Simulation summary

Task: estimate the hybrid DFT (HSE06) result for HfFeIr2Co2Al2 (P-4m2, no. 115).
Answer: heat of formation -0.87 eV/atom

Q: What does DFT-LDA give for VTe2 (vanadium ditelluride) (P-3m1, no. 164) (remark: doubtful)?
A: The heat of formation is -0.33 eV/atom.

Task: estimate the PET-OMat-S (machine-learned potential) result for BaMgBiH (P4/nmm, no. 129).
Answer: heat of formation -0.61 eV/atom

Task: estimate the hybrid DFT (HSE06) result for BaNiS3 (P6_3/mmc, no. 194).
Answer: heat of formation -1.04 eV/atom

Task: estimate the PET-OMat-S (machine-learned potential) result for Sc2GeTe (R-3m, no. 166).
Answer: heat of formation -1.03 eV/atom

Task: estimate the PET-MAD-S 1.6 (machine-learned potential) result for Pd3Cu2Sb (Cmmm, no. 65).
Answer: heat of formation -0.26 eV/atom

Task: estimate the AM05 result for Mo6RhGa (Pm-3, no. 200) (remark: doubtful: it includes the strain energy of another functional's geometry).
Answer: heat of formation -0.09 eV/atom

Task: estimate the r2SCAN+SOC result for CaYS2 (P4/mmm, no. 123) (remark: doubtful: it includes the strain energy of another functional's geometry).
Answer: heat of formation -2.37 eV/atom

Task: estimate the vdW-DF-cx result for Ir2GaSn (P-6m2, no. 187) (remark: doubtful: it includes the strain energy of another functional's geometry).
Answer: heat of formation -0.06 eV/atom

Task: estimate the DFT-LDA result for W4Cr (R-3m) (remark: doubtful: it includes the strain energy of another functional's geometry).
Answer: heat of formation 0.08 eV/atom

Task: estimate the MACE-MPA-0 (machine-learned potential) result for Cr3Fe3N2 (P312, no. 149) (SL with (m, n) = (2, 2)).
Answer: heat of formation -0.15 eV/atom

Q: What does DFT (PBEsol) give for Rb2MnBr2Cl2 (Cmm2, no. 35) (SL with (m, n) = (2, 2)) (remark: not the ground state)?
A: The heat of formation is -1.53 eV/atom.

Q: What does DFT (r2SCAN) give for Lu3AlO (Pm-3m, no. 221)?
A: The heat of formation is -1.41 eV/atom.

Task: estimate the vdW-DF-cx result for MoPt2-type VPt2 (remark: doubtful: it includes the strain energy of another functional's geometry).
Answer: heat of formation -0.57 eV/atom
As measured, it has a formation enthalpy of -111.6 kJ/mol (direct synthesis calorimetry at 1473 K).

Task: estimate the DFT (r2SCAN) result for Hg3ZnS2Te2 (P3m1, no. 156).
Answer: heat of formation -0.28 eV/atom

Task: estimate the DFT (r2SCAN) result for Ta2Zn3Pt3 (Pmm2, no. 25) (SL with (m, n) = (1, 1)).
Answer: heat of formation -0.38 eV/atom